Computed values

PBEsol gives a (001)-oriented surface of monoclinic zirconia (P2_1/c) (film thickness 10.6 Å) an electron affinity χ of 3.50 eV. Experiment gives ZrO2 (phase not stated) an electron affinity of 2.4 eV.

SCAN predicts that ordered TiTa0.5Nb0.5Ru4Al2 (I4/mmm) (remark: doubtful: it includes the strain energy of another functional's geometry) has a formation enthalpy of -0.91 eV atom⁻¹.

PBEsol gives MnNiAl2 (P4/mmm) (remark: doubtful: it includes the strain energy of another functional's geometry) a formation enthalpy of -0.46 eV atom⁻¹.

MACE-MPA-0+D3(BJ) (machine-learned potential) gives ordered In0.75Ga0.25Te0.375Se0.625 (Pm) a formation enthalpy of -0.41 eV atom⁻¹.

PBE gives In2GaPAs2 (Imm2) (remark: without LO-TO splitting) a highest Γ-point phonon frequency of 306 1/cm.

SCAN predicts that an isolated sheet of ordered Al0.75Ga0.25Te (remark: doubtful: it includes the strain energy of another functional's geometry) has a formation enthalpy of -0.34 eV atom⁻¹.

PBEsol gives corundum vanadium sesquioxide a mean atomic volume of 9.4 Å^3/atom. When it is measured, the volume is 9.86 Å³/atom (diffraction).

r²SCAN gives SnGe2N4 (I-42d) (remark: doubtful) a hole effective mass mh* harmonically averaged over directions of 2.004 m0.

PBE predicts that a (111)-oriented surface of L12 Ni3Pd (film thickness 6.3 Å) has a surface energy γ of 1.72 J/m².

TPSS gives In6N5P (P3m1) an average DOS within approximately ±0.4 eV of the Fermi level of 0.068 states/eV per atom.

EAM (force field) predicts that the (11-20) surface of NiAgAl2 (R3m) (5.7 Å film) has a surface energy γ of 1.18 J/m².

PBE gives a Mo_{Ta} center in Ta2O5 (tantalum pentoxide) (Pmmn) (doped with 12.5% molybdenum) a unit-cell edge length a of 3.882 Å, a lattice parameter b of 13.04 Å, a lattice constant c of 3.912 Å, an average distance from the dopant site to its 6 nearest neighbors of 1.984 Å and a volume change per atom of -0.215 %.

PBEsol gives a N_{O} center (next to 5 Mg and 1 Zn) in Mg5ZnO6 (C2/m) (on 1 of 12 sublattice sites) a calculated maximum bandgap in the neighbourhood of the Fermi energy of 2.528 eV and a calculated energy gap between occupied and unoccupied states of 0.000 eV.

PET-OMat-S (machine-learned potential) gives Ir3Te5Se (Cm) a transverse wave speed cT in a polycrystalline solid of 2.048 km s⁻¹ and a Debye temperature from elastic wave velocities of 236.1 K.

PET-OMat-S (machine-learned potential) gives a neutral Ti_{Pb} center in ordered PbHf0.5Ti0.5O3 (Pmm2) (30-atom host supercell, chemical potentials taken from the elemental phases) an E_f of -1.26 eV.

PBE+D3(BJ) gives a neutral V_{Mo} center (site 1 of 2) in TaWMo2Se8 (Pmm2) (24-atom host supercell, chemical potentials taken from the elemental phases) an E_f of 4.04 eV.

r²SCAN predicts that a (110)-oriented surface of ordered Sc0.6In0.4N (I4/mmm) (film thickness 6.9 Å) has an ionization energy of 4.21 eV.

Stillinger-Weber (force field) predicts that ordered Cd0.6Zn0.1Hg0.3Se0.2Te0.8 (C2) has a bulk modulus B of 46 GPa.

PBEsol gives TiMo3C2N2 (P3m1) a mean atomic volume of 10.0 Å^3/atom.

PBEsol predicts that an isolated sheet of HfSe2 (hafnium diselenide) has a calculated maximum bandgap in the neighbourhood of the Fermi energy of 0.420 eV and a calculated energy gap between occupied and unoccupied states of 0.420 eV.

r2SCAN+D3(BJ) gives a neutral V_{Ti} center in NbTiS4 (P-6m2) (supercell of 24 atoms) an average nearest-neighbor outward relaxation at the defect site of -0.380 Å.

EAM (force field) gives AgPt (P4/mmm) a bulk modulus B of 192 GPa.

r²SCAN gives ordered Hf0.5Zr0.5TaNbVC4 (R3m) (remark: doubtful: it includes the strain energy of another functional's geometry) a formation enthalpy of -0.72 eV atom⁻¹.

PBE+D3(BJ) predicts that an isolated sheet of GaTeCl (Pnnm) (number of layers: 1) has an electron affinity χ of 4.19 eV.